Simulation summary

Hf$_{2}$PdP (Cmcm) by HSE06 => density of states N(E) averaged over approximately E$_{F}$ ± 0.2 eV 0.491 states/eV per atom
Ba$_{2}$Lu$_{2}$O$_{5}$ (P4/mmm), P = 20 GPa by PBEsol => shear modulus (VRH average) 53.32 GPa, E$_{VRH}$ 145.3 GPa, elastic stiffness constant C$_{11}$ 309.0 GPa, elastic stiffness constant C$_{12}$ 218.8 GPa, elastic stiffness constant C$_{13}$ 121.2 GPa
SrRuO3 (P63/mmc) by r2SCAN => formation energy -2.02 eV/atom
ScZr4Tl5 (P4/mmm) by PBEsol => V/N 21.8 Å3/atom
CsPdO$_{6}$Br (P312), +0.75% biaxial strain parallel to (11-20) by HLE17 => theoretical lowest direct bandgap 1.764 eV
CeIr$_{3}$ (R-3m), under uniaxial strain of +1.6% in the [11-20] direction by r2SCAN => c-axis lattice parameter 26.37 Å, density 16.62 g/cm^3, average nearest-neighbor distance 2.734 Å, shortest Ir–neighbor distance in the first coordination shell 2.633 Å, longest Ir–X distance (X = first-shell neighbor) 3.522 Å, mean transverse normal strain -0.600 %; vs lab value: unstrained CeIr3 (R-3m): a = 5.29, c = 26.22 Å (diffraction)
MnPd2Li (Fm-3m) by LDA => density of states N(E) averaged over approximately E$_{F}$ ± 0.2 eV 0.299 states/eV per atom, average Fermi velocity 6.255 10⁵ m/s, near-E$_{F}$ spin polarization -8.12 %, max. atomic spin moment m$_{s}$ 3.701 μB
CoAgAl$_{2}$ (Fm-3m) by PET-OMat-S (machine-learned potential) => shear modulus (VRH average) 39.71 GPa, E$_{VRH}$ 108.0 GPa, elastic stiffness constant C$_{11}$ 151.4 GPa, elastic stiffness constant C$_{12}$ 118.0 GPa, elastic stiffness constant C$_{44}$ 70.00 GPa, Voigt-Reuss-Hill Poisson ratio ν$_{VRH}$ 0.360
NiAlAsSe (R3m) by r2SCAN => formation energy -0.36 eV/atom
LiNbRhAl (F-43m) by HSE06 => theoretical E$_{g}$ 0.61 eV
Pd3S (Cmcm) by PBEsol => V/N 15.2 Å3/atom
rhombohedral bismuth ferrite, +2% biaxial strain parallel to (11-20) by SevenNet-l3i5 (machine-learned potential) => total energy per atom referenced to zero strain 4.594 meV per atom, avg. in-plane stress (+ = tension) 2.756 GPa
Cr$_{6}$AlP (Pm-3) by r2SCAN => unit cell dimension a 4.493 Å, density 6.774 g/cm^3, average nearest-neighbor distance 2.261 Å
Rb$_{2}$K$_{2}$ZnBi$_{2}$ (R-3m), lattice fixed to that of Cs$_{2}$K$_{2}$ZnBi$_{2}$ by PBEsol => shear modulus (VRH average) 4.56 GPa, E$_{VRH}$ 11.81 GPa, elastic stiffness constant C$_{11}$ 18.00 GPa, elastic stiffness constant C$_{12}$ 5.14 GPa, elastic stiffness constant C$_{13}$ 3.54 GPa
AlMo (C2/m) by PBEsol => V/N 15.0 Å3/atom
ScAl$_{3}$N$_{4}$ (R3m), -2.25% biaxial strain parallel to (11-20) by r2SCAN => V/N 11.1 Å3/atom
MgZnS2 (Pmc21) by HSE06 => V/N 21.3 Å3/atom
Ru5Rh (C2/m), +2.4% biaxial strain in the (001) plane by HSE06 => density of states N(E) averaged over approximately E$_{F}$ ± 0.4 eV 0.741 states/eV per atom
Ba$_{4}$Pd (Pm-3m) by HSE06 => Voigt-Reuss-Hill Poisson ratio ν$_{VRH}$ 0.259, polycrystalline longitudinal sound velocity 2.484 km/s, transverse sound velocity v$_{t}$ of the polycrystalline aggregate 1.417 km/s, elastic-constant Debye temperature T$_{D}$ 123.7 K
Hf3Nb2C3N2 (I4/mmm) by HSE06 => V/N 11.6 Å3/atom
HfCr$_{3}$N$_{2}$ (P4mm) by PBEsol (remark: doubtful) => density of states N(E) averaged over approximately E$_{F}$ ± 0.2 eV 0.415 states/eV per atom, near-E$_{F}$ spin polarization -16.46 %, shear modulus (VRH average) 150.1 GPa, E$_{VRH}$ 371.0 GPa, elastic stiffness constant C$_{11}$ 448.9 GPa, elastic stiffness constant C$_{12}$ 147.3 GPa
Ge2Zn2SeTe3 (P3m1), on the lattice of Sn2Zn2SeTe3 by r²SCANh => theoretical E$_{g}$ 0.80 eV
V$_{3}$Ta$_{2}$Al (P4/mmm), lattice fixed to that of V$_{3}$W$_{2}$Al by r2SCAN => elastic stiffness constant C$_{33}$ 327.2 GPa, elastic stiffness constant C$_{44}$ 58.99 GPa, Voigt-Reuss-Hill Poisson ratio ν$_{VRH}$ 0.362, polycrystalline longitudinal sound velocity 5.433 km/s, transverse sound velocity v$_{t}$ of the polycrystalline aggregate 2.527 km/s, elastic-constant Debye temperature T$_{D}$ 348.1 K
ScBiO$_{3}$ (P-3m1) by rSCAN => hole effective mass (harmonic mean over directions) 1.024 m_e